* Ag1 Al1 S2 (P3m1), shear strain of +3.38% between the [0001] and [11-20] directions: DSH calculated smallest direct gap 3.058 eV; vs measured: unstrained Ag1 Al1 S2 (I-42d): band gap = 3.13 eV (single crystal, room-temperature gap)